With r²SCAN + spin-orbit coupling, we obtain for Al3AgAs2Te2 (P-4m2) a valence spin splitting of 0.00 meV, a valence spin splitting coefficient α of 0.05 eV Å and a conduction spin splitting of 0.00 meV.
Calculations on hafnium platinum silicide (Hf3Pt4Si4) (Immm) with r2SCAN yield an electrons per atom (filled shells, Hf 5d) of 3.1, a band centre from the Fermi level (filled shells, Hf 5d) of -3.22 eV, an electrons per atom (filled shells, Pt 5d) of 8.9, a band centre from the Fermi level (filled shells, Pt 5d) of -4.84 eV, an electrons per atom (filled shells, Si 3p) of 3.0 and a band centre from the Fermi level (filled shells, Si 3p) of -4.70 eV.
With r²SCAN shifted to the HSE06 gap, we obtain for rubidium strontium plutonium oxide (RbSr2PuO5) (Immm) a refractive index at long wavelengths of 1.87, an electronic permittivity of 3.51, a refractive index at 589 nm of 1.91, a birefringence at long wavelengths of 0.095, a birefringence at 589 nm of 0.103 and a Abbe number of 29.
With r²SCAN+U, we obtain for iron scandium oxide (Fe2Sc2O7) (Fd-3m) an absorption of a small sphere in water (400 to 700 nm) of 11 μm²/μm³ and an absorption of a small sphere in water (700 to 1350 nm) of 13 μm²/μm³.
Calculations on intermetallic RhCu6Zn (P-6m2) with r2SCAN yield a mean Bader charge (Rh) of -0.45 e, a mean Bader charge (Cu) of 0.02 e and a mean Bader charge (Zn) of 0.31 e.
With r2SCAN, we obtain for intermetallic Fe3PdPt12 (P4/mmm) a plasma frequency of 4.71 eV, a rms Fermi velocity of 4.33 ×10⁵ m/s, a resistivity times mean free path of 10.9 ×10⁻¹⁶ Ω m², a lowest plasma frequency of 3.89 eV, a highest plasma frequency of 5.07 eV and a resistivity times mean free path along best axis of 9.56 ×10⁻¹⁶ Ω m².
Calculations on intermetallic Zr4Cr (I4/m) with r2SCAN yield a states at the Fermi level per eV per atom of its element (Zr 4d) of 1.16 and a states at the Fermi level per eV per atom of its element (Cr 3d) of 0.52.
With r2SCAN, we obtain for intermetallic V2CrFe (Fm-3m) a mean Bader basin volume (V) of 11.1 Å³, a mean Bader basin volume (Cr) of 13.7 Å³ and a mean Bader basin volume (Fe) of 15.0 Å³.
With r²SCAN+U, we obtain for Rb2K4Co2O5 (P42/mnm) a net magnetic moment of 0.00 μB per atom.
With r2SCAN, we obtain for WFe2Ir (P4/mmm) a states at the Fermi level per eV per atom of its element (W 5d) of 0.45, a states at the Fermi level per eV per atom of its element (Fe 3d) of 0.66 and a states at the Fermi level per eV per atom of its element (Ir 5d) of 0.29.
With r2SCAN, we obtain for La2RhIrGe4 (Amm2) an elastic constant (C11) of 173 GPa, an elastic constant (C12) of 67.3 GPa, an elastic constant (C13) of 95.4 GPa, an elastic constant (C22) of 162 GPa, an elastic constant (C23) of 73.8 GPa and an elastic constant (C33) of 192 GPa.
Calculations on scandium manganese palladium germanide (Sc3Mn2PdGe3) (Amm2) with r2SCAN yield a states at the Fermi level per eV per atom of its element (Sc 3d) of 0.51, a states at the Fermi level per eV per atom of its element (Mn 3d) of 0.53, a states at the Fermi level per eV per atom of its element (Pd 4d) of 0.11, a states at the Fermi level per eV per atom of its element (Ge 4s) of 0.006 and a states at the Fermi level per eV per atom of its element (Ge 4p) of 0.094.
With HSE06, we obtain for magnesium gold antimonide (MgAu5Sb) (P4/mmm) a calculated band gap of 0.00 eV.
With r2SCAN, we obtain for Fe2VS4 (Cm) a hole mass (at 4° from c) of 1.7 m_e, a hole mass (at 4° from the normal to the bc plane) of 1.9 m_e and a hole mass (along b) of 2.7 m_e.
With r²SCAN+rVV10, we obtain for the Mössbauer signal from 121Sb nuclei in BiSb3Te6 (R-3m) an isomer shift against InSb (Sb) of -6.14 mm/s, a quadrupole coupling (Sb) of -0.25 mm/s, a field gradient Vzz (Sb) of 0.56 ×10²¹ V/m² and a field gradient's asymmetry (Sb) of 0.63.
With r2SCAN, we obtain for intermetallic FePt3 (C2/m) a volume of 14.7 Å³ per atom. In experiments on FePt3 (Pm-3m), the volume is 14.42 Å³/atom (diffraction).